First-principles data

PtPd3Fe4 [#139] (FM) was studied in WC, where its net magnetic moment equals 1.6 μB per atom.
ZrGe2 [#139] was studied in RPA@r2SCAN, where its energy relative to the P6222 structure equals 199.6 meV/atom.
Zr3Ga3Al2 [Pmmm] (-0.75% biaxial strain in the (100) plane) was studied in HSE, where its density of states within about 0.2 eV of the Fermi level equals 0.368 states/eV per atom, its energy relative to the unstrained cell equals 0.708 meV/atom and its mean in-plane stress, positive in tension equals -1.275 GPa.
MnIr2Al3 [#123] was studied in rMS-RPBEl, where its density of states within about 0.2 eV of the Fermi level equals 0.335 states/eV per atom, its spin polarisation near the Fermi level equals -68.70 % and its largest spin moment on one atom equals 1.677 μB.
Within mBEEF, Nb3Cr2 [#123] (constrained to the W3Cr2 lattice) is found to have a density of states within about 0.2 eV of the Fermi level of 0.768 states/eV per atom.
Within r2SCAN+rVV10, MgHf2C [R3m] (on the lattice of MgTi2C) is found to have a density of states within about 0.2 eV of the Fermi level of 0.666 states/eV per atom and a mean Fermi velocity of 3.127 10⁵ m/s.
Within rVV10, C4F12O5Sb2 [#15] (P = 2 GPa) is found to have a volume of 13 Å³ per atom. Experimentally, C4F12O5Sb2 (C2/c) at ambient pressure has a volume of 14.76 Å³/atom (diffraction).
C2H6Cl2SO [P21] was studied in mBEEF (remark: doubtful: it includes the strain energy of another functional's geometry), where its formation energy equals -0.3 eV per atom.
Within HSE, VSe [P63/mmc] (-2.4% biaxial strain in the (10-10) plane) (remark: not the ground state; doubtful) is found to have a computed band gap of 0.8 eV.
SbGaS2Se [Cm] was studied in PET-OMat-S (machine-learned potential), where its lowest optical phonon at the zone centre (negative if imaginary) equals 48.18 cm⁻¹.
Within SevenNet-l3i5 (machine-learned potential), AlNbO4 [#18] (biaxially strained by +1% in the (100) plane, cell otherwise fixed) is found to have an energy relative to the unstrained cell of 2.937 meV/atom and a mean in-plane stress, positive in tension of 4.380 GPa.
Within SCAN+rVV10, KAlTe2 [#15] is found to have a volume of 36 Å³ per atom.